Crystal; Symmetry; Theory; G [GPa]; Young modulus [GPa]; Poisson's ratio (μ); Crystallographic density D_x [g/cm3]; Bulk modulus −V(∂P/∂V) [GPa]; A^U; observed
Cs₂NiFe(CN)₆; Fm3̄m, No. 225; r2SCAN; 19.8; 53.9; 0.36; 3.35; 64.9; 5.4; -
ordered Ba₀.₅Sr₀.₅F₂; P4/mmm, No. 123; r2SCAN; 29.8; 77.7; 0.31; 4.64; 66.8; 0.01; -
Ti₂Cu₂GeSiAs₂; P4̄m2, No. 115; r2SCAN; 74.3; 187; 0.26; 6.62; 126; 0.22; -
YCu4Ag; F-43m; r2SCAN; 41.8; 112; 0.34; 8.41; 118; 0.01; -
vacancy-ordered double perovskite Cs₂SnBr₆; -; r2SCAN+rVV10; 8.5; 21.5; 0.26; 4.58; 15.2; 0.65; bulk modulus 11 GPa (powder, synchrotron X-ray diffraction to 20 GPa)
FeB₄O₇; P2₁/m, No. 11; r2SCAN+U; 122; 310; 0.27; 3.79; 228; 0.23; -
LaMnAl₄; Pmma, No. 51; r2SCAN; 57.9; 137; 0.18; 4.42; 72.0; 0.25; -
Ba₄Ni₃C₅; C2/m, No. 12; r2SCAN; 17.9; 48.7; 0.36; 5.42; 58.6; 4.3; -
Y₂Cr₂C₃; C2/m, No. 12; r2SCAN; 77.7; 200; 0.28; 5.59; 154; 0.63; -
Ni₅SiS₂; I4/mmm, No. 139; r2SCAN+rVV10; 49.0; 119; 0.21; 6.14; 59.3; 2.1; -
MgPdCuGa; F4̄3m, No. 216; r2SCAN; 37.0; 101; 0.36; 7.61; 119; 3.6; -
MgNb₂S₄; Pnnm, No. 58; r2SCAN; 61.0; 150; 0.23; 4.44; 92.2; 0.21; -
Na2Ni(SO4)2·4H2O; P21/c; r2SCAN+U; 22.9; 57.6; 0.26; 2.53; 39.8; 0.30; density 2.43 g/cm³ (nickelblödite)
MgTiN₂; Pnma, No. 62; r2SCAN; 86.0; 221; 0.29; 3.64; 174; 2.0; -
AgVTeO5; P21/c; r2SCAN; 18.5; 49.0; 0.32; 5.47; 41.5; 1.1; -
La₅Ag₄Ga; P4/mmm, No. 123; r2SCAN; 17.4; 47.1; 0.36; 7.20; 54.3; 0.96; -
La8Cu2Zn; C2/m; r2SCAN; 15.5; 40.4; 0.30; 6.52; 33.1; 0.94; -
SbO(PO₄); P2₁2₁2₁, No. 19; r2SCAN; 59.5; 144; 0.21; 4.15; 76.4; 1.8; -
SrCrTeO₆; P3̄1c, No. 163; r2SCAN; 47.2; 123; 0.31; 4.93; 95.9; 1.4; -
Y₂Pt₂Ga; C2/c, No. 15; r2SCAN; 38.4; 104; 0.35; 10.3; 114; 0.69; -
Cr(NH₃)₂HP₂O₇·3H₂O; P1̄, No. 2; r2SCAN+U+rVV10; 13.9; 35.2; 0.27; 2.15; 24.1; 1.2; -
AuTaS₂; P6̄m2, No. 187; r2SCAN; 51.4; 135; 0.31; 9.88; 111; 2.0; -
AgMg5S6; C2/m; r2SCAN; 42.7; 108; 0.27; 3.26; 76.7; 0.10; -
Fe2NiGaN; P4/mmm; r2SCAN; 92.8; 237; 0.28; 7.75; 178; 0.33; -
AgCuMgF₆; P3̄1c, No. 163; r2SCAN; 20.2; 55.0; 0.36; 4.50; 61.7; 0.64; -
Sc4Pt2In5; P2/m; r2SCAN; 42.3; 108; 0.28; 8.05; 79.7; 0.43; -
AgVO₃; P2₁/m, No. 11; r2SCAN; 14.6; 40.6; 0.39; 4.63; 51.9; 6.9; AgVO3 (orthorhombic): density 5200 kg/m³
Y3Mg2Pd3In; Amm2; r2SCAN; 24.8; 67.7; 0.36; 6.37; 81.6; 0.74; -
C₈H₁₆N₂O₃; P1̄, No. 2; r2SCAN+rVV10; 6.0; 16.0; 0.34; 1.37; 14.9; 4.2; -
ZnFe₃(P₂O₇)₂; P2₁/c, No. 14; r2SCAN+U; 41.1; 110; 0.33; 4.05; 106; 1.1; -
La2MnSb4; P-4m2; r2SCAN+rVV10; 30.0; 77.0; 0.29; 6.68; 56.9; 1.2; -
Mo₃Al₂GeSi₃; C2, No. 5; r2SCAN; 141; 341; 0.21; 6.50; 193; 0.07; -